DFT results

| Crystal | Symmetry | Method | Remark | Magnetization M [Bohr magnetons per atom] | experiment |
|---|---|---|---|---|---|
| B2 RuZr | Pm-3m | PBE+D3 | - | 0.00 | - |
| ScGdS3 | Pnma | optB88-vdW | in its own antiferromagnetic order | 0.00 | - |
| alpha-manganese sulfate | - | vdW-DF3-opt2 | in its own antiferromagnetic order | 0.00 | - |
| berthierite (FeSb2S4) | - | DFT (PBE) | - | 0.00 | - |
| Heusler AlTiCo2 | Fm-3m | DFT (PBE) | - | 0.25 | saturation moment per atom 0.177 μB (at 4.2 or 5 K) |
| bcc vanadium | - | revPBE+D3 | - | 0.00 | - |
| Os4LaSb12 | Im-3 | vdW-DF3-opt2 | - | 0.00 | - |
| cubic double perovskite TaYbBa2O6 | - | PBE0 | - | 0.10 | - |
| dicobalt boride | I4/mcm | r2SCANh | - | 0.96 | saturation moment per atom 0.507 μB (printed per 3d atom) |
| barium gadolinium niobate | I4/m | RPBE | - | 0.70 | - |
| uranium tetraboride | P4/mbm | rev-vdW-DF2 | - | 0.00 | - |
| calcite-type iron borate | - | vdW-DF3-opt2 | in its own antiferromagnetic order | 0.00 | - |
| covellite copper(II) sulfide | - | r2SCAN+rVV10 | - | 0.00 | - |
| β-FeB | Pnma | PBE+D3 | - | 0.57 | saturation moment per atom 0.549 μB (powder, magnetometry) |
| gillespite (FeBaSi4O10) | - | r2SCAN0 | in its own antiferromagnetic order | 0.00 | - |
| spinel mercury chromium selenide | - | HSEsol | - | 0.86 | net moment 0.857 μB/atom (give or take 0.1, at 2 K, by magnetometry, on a single crystal) |